Compound, Symmetry, Functional, Remark, V/N [Å3/atom], measured
AgMo5, P2/m, DFT (r2SCAN), -, 16, -
Zr4TiMn7V4, I4mm, DFT-PBEsol, -, 14, -
R-Nb2O5, C2/m, DFT (r2SCAN), -, 14, volume 14.64 Å³/atom (diffraction)
CuNaRb2F6, Fm-3m, DFT-PBEsol, -, 15, -
Ni2Y7TeSe, Imm2, DFT-PBEsol, -, 24, -
MgGe2O5, Pbam, DFT-PBEsol, -, 10, -
Rh2AsSb, P21/c, DFT-PBEsol, -, 17, -
SrCaAl4Po8, P422, DFT-PBEsol, -, 34, -
In4Ni4Co4ZrHf3, P-43m, DFT (LDA), doubtful, 14, -
Sc5SiS4, I4/m, DFT (r2SCAN), -, 18, -
Mo2CuZnO8, P-1, MACE-MPA-0 (machine-learned potential), -, 12, -
Bi2Sc4O, I4/mmm, DFT-PBEsol, -, 20, -
HfTiO4, I41md, DFT-PBEsol, -, 11, -
SnLiRbBr3Cl3, P1, AM05, -, 34, -
Al3NiRu2, P4/mmm, DFT-PBEsol, -, 13, -
WVAsP, Pmn21, PET-OMAD-S (machine-learned potential), -, 15, -
Zn6HgCdTe3Se5, Cm, Stillinger-Weber (force field), -, 26, -
BiSbSe2Te, P21/m, r²SCAN+D3(BJ), -, 30, -
Ga3AlIn2Se6, Cm, PET-OMAD-S+D3(BJ) (machine-learned potential), -, 24, -
Pt8Mg, I4/mmm, PET-OMAD-S (machine-learned potential), -, 15, -
K4Si2AsP3, Cm, DFT (r2SCAN), -, 28, -
Zr2O, P-3m1, SevenNet-l3i5 (machine-learned potential), doubtful: it relaxed to a cell whose proportions differ from the given one's by over 8%, 16, -
ordered Cs0.5Li2.5Bi, P3m1, hybrid DFT (HSE06), -, 28, -
CoFe2Mn2, R-3m, DFT-PBEsol, -, 10, -
Al3Sc2Ge2, C2/m, DFT-PBEsol, -, 17, -
RhCoNb6, Pm-3, BEEF-vdW, -, 17, -
Ta4C2N, R-3m, MACE-MPA-0 (machine-learned potential), -, 12, -
Al4RhRu3, Fmmm, BEEF-vdW, -, 14, -
Pd3AsSe, C2/m, DFT (r2SCAN), -, 18, -
V2Ca3O8, C2/m, DFT-PBEsol, -, 13, -
TcKCl6, R-3m, PET-MAD-S 1.6 (machine-learned potential), -, 26, -
Zr2PbBaO6, Fm-3m, hybrid DFT (HSE06), -, 15, -